crystal & space group & case & theory & theoretical minimum direct energy gap [eV] & experiment \\
\hline
Pb5HgS3Te3 & P3m1 & - & MS2 & 0.730 & - \\
InGa2Al3As6 & Cm & on the lattice of InGa2Al3P6 & DFT-PBEsol & 1.284 & - \\
chalcopyrite copper aluminum diselenide & I$\bar{4}$2d, no. 122 & +3% biaxial strain in (001), no Poisson relaxation & PBE+D3 & 0.665 & unstrained CuAlSe2 (chalcopyrite, I-42d): band gap 2.71 eV \\
tetragonal zirconium titanate & P4/nbm, no. 125 & - & B3LYP & 4.819 & ZrTiO4 (alloy, Pbcn): band gap 3.65 eV (diffuse reflectance at room temperature) \\
tetragonal HZO & I4$_{1}$/a, no. 88 & ε_[001] = -1%, uniaxial & DFT-PBE & 4.306 & - \\
monoclinic Y$_{2}$GeSiO$_{7}$ & Cm, no. 8 & [001] axis strained by +1.5%, remaining dimensions unchanged & HSE06@PBE & 6.109 & - \\
monoclinic Zn$_{3}$Cd$_{2}$MgO$_{6}$ & Cm, no. 8 & +3.6% (100) biaxial strain & mBJ & 2.225 & - \\
LiBaP & P-6m2 & - & PBE+D3 & 0.759 & - \\